Computed values

ordered AlP0.2Sb0.8 (R3m, #160), under an applied pressure of 1.5 GPa by vdW-DF2 => volume 29.0 Å³ per atom
ordered Sn0.125Si0.875 (I-42m, #121) by DFT (PBEsol) => volume 21.5 Å³ per atom
ordered Sn0.5Si0.5S0.5Se1.5 (P3m1, #156) by BEEF-vdW => volume 25.6 Å³ per atom
ordered Cd0.5Hg0.5S0.5Te0.5 (Pmm2, #25), under biaxial strain of -0.8% in the (001) plane by PET-MAD-S 1.6 (machine-learned potential) => volume 30.1 Å³ per atom
ordered Si0.5Ge0.1Sn0.4 (I-4m2, #119) by PET-OMat-S (machine-learned potential) => volume 26.7 Å³ per atom
rutile GeO2 (P42/mnm, #136) by B3LYP => volume 9.5 Å³ per atom [measured: volume = 9.22 Å³/atom (diffraction)]
Ag4O3 (I41/amd) by BEEF-vdW => volume 17.3 Å³ per atom
TiRu2RhAl2 (P2/m, #10) by DFT (PBEsol) => volume 13.5 Å³ per atom